At the HSE level, K2GeBr6 (I4/m) shows a calculated minimum direct energy gap of 2.219 eV and a median optical excitation energy of 8.889 eV.
According to r²SCAN, SrSn3Ti4O12 (Amm2) (-1.5% uniaxial deformation along [010]) has a calculated minimum direct energy gap of 1.553 eV.
At the HSE06+D3 level, carbon ditelluride (Pbcn) shows a calculated minimum direct energy gap of 1.616 eV and a hole effective mass mh* harmonically averaged over directions of 0.497 m0.
At the HSE06+D3 level, LaSnTe3 (P-31m) shows a calculated minimum direct energy gap of 1.119 eV.
According to r2SCAN+D3(BJ), CFN (Pmmn) (at 1.5 GPa) has a calculated minimum direct energy gap of 5.960 eV.
At the r²SCAN level, Rb2ZnS2 (Ibam) shows a calculated minimum direct energy gap of 3.145 eV.
According to HSE, SrAg2SnS3Se (P1) (-1.5% uniaxial strain along [010]) has a calculated minimum direct energy gap of 1.859 eV, a strain-induced change in total energy of 0.582 meV/atom and a tension-positive uniaxial stress of -0.443 GPa.
According to GW (G₀W₀@r2SCAN), Ge3SiC4 (P-6m2) (+2% [11-20] uniaxial strain, lateral dimensions fixed) has a calculated minimum direct energy gap of 2.066 eV.
According to B1WC, BaAu2HfTe4 (I222) has a calculated minimum direct energy gap of 2.101 eV.
According to HSE, Cd3Zn2S3Te2 (I-4m2) has a calculated minimum direct energy gap of 1.560 eV.
At the QSGW level, chalcopyrite magnesium silicon arsenide (+2.25% shear deformation between [100] and [001]) shows a calculated minimum direct energy gap of 1.949 eV and a median optical excitation energy of 5.028 eV. When unstrained MgSiAs2 (I-42d) is measured, the band gap is 1.83 eV.
At the RS-DDH level, Cd2Ge3O8 (C2/m) shows a calculated minimum direct energy gap of 4.220 eV.
According to DFT-LDA, Ba2AgLiTe2F2 (P-4m2) has a calculated minimum direct energy gap of 1.806 eV.
At the SCAN0 level, In8P7As (Fmm2) shows a calculated minimum direct energy gap of 1.998 eV.
At the r2SCANh level, K7Ag5Sb4O16 (P2) shows a calculated minimum direct energy gap of 2.518 eV.
At the HISS level, carbon dioxide-III shows a calculated minimum direct energy gap of 9.778 eV.
According to r2SCAN+D3(BJ), C18H14O2Se2 (P-1) has a calculated minimum direct energy gap of 1.106 eV.
At the HSE level, Ba2Y2O5 (P21/c) (remark: doubtful: the cell's symmetry or starting geometry may have kept it from a lower structure) shows a calculated minimum direct energy gap of 4.238 eV and a median optical excitation energy of 9.489 eV.
At the MS1 level, Pb2ZrSnO6 (Pmm2) (biaxially strained by -1% in the (001) plane) shows a calculated minimum direct energy gap of 3.099 eV.
According to HSE, BaGe3Te4 (Pm) (biaxially strained by -0.75% in the (100) plane) has a calculated minimum direct energy gap of 0.884 eV.
At the TM level, C10H24P2O4 (C2/m) (+2% uniaxial deformation along [001]) shows a calculated minimum direct energy gap of 3.391 eV.
According to HSE, Pb2CdSnTe4 (R3m) (under 1 GPa pressure) has a calculated minimum direct energy gap of 0.917 eV.
At the B1WC level, Pb2MgZnSe4 (Pm) shows a calculated minimum direct energy gap of 2.613 eV.
At the CAM-B3LYP level, MgZn2Cl6 (C2/m) shows a calculated minimum direct energy gap of 9.156 eV.
At the GGA-PBEsol level, RbAg2AuSe2 (C2/m) shows a calculated minimum direct energy gap of 1.718 eV.
At the DFT-LDA level, β-beryllium monoxide (biaxially strained by +0.5% in the (001) plane) shows a calculated minimum direct energy gap of 7.141 eV. Measurements on unstrained BeO (wurtzite, P63mc) find a band gap of 10.63 eV (77 K, direct).
According to BEEF-vdW, Zr3TiS2Se6 (C2/m) (remark: doubtful: the gap is so narrow that the bands may be crossed or inverted) has a calculated minimum direct energy gap of 0.130 eV.
According to WC, TlGaO2 (Ima2) has a calculated minimum direct energy gap of 2.472 eV.
At the LC-ωPBE level, BiAsO4 (I41/amd) (on the lattice of BiTaO4) shows a calculated minimum direct energy gap of 9.636 eV and a median optical excitation energy of 13.62 eV.
At the PBEsol+U level, Ca2UP2O10 (C2/m) shows a calculated minimum direct energy gap of 2.934 eV.
At the HSE level, MgSnAs2O8 (C2/m) (with the lattice vectors of MgSnP2O8) shows a calculated minimum direct energy gap of 3.923 eV.
According to HSE, CdBi2O6 (C2) (on the lattice of ZnBi2O6) has a calculated minimum direct energy gap of 0.694 eV.